Computed values

## InKSe (space group Cmcm, orthorhombic)
r2SCAN+rVV10 results
shear modulus: 14 GPa
Young's modulus: 36 GPa

## VFeO4 (space group P-1, triclinic)
r2SCAN+U results
volume: 15 Å³ per atom
experiment: VFeO4 (Cmcm): volume 11.86 Å³/atom (diffraction)

## TaC (space group P63/mmc)
r2SCAN results
density: 14.44 g/cm³
energy above competing phases: 18 meV/atom
cohesive energy: 8.42 eV/atom
states at Fermi level: 0.33 per eV per atom
experiment: TaC (NaCl-type, Fm-3m): cohesive energy 8.485 eV per atom; TaC (cubic, Fm-3m): density 14.5 g/cm³ (293 K)

## palmierite-type V2Ba3O8
r2SCAN results
calculated band gap: 4.2 eV
experiment: band gap 3.57 eV (powder, UV-vis diffuse reflectance)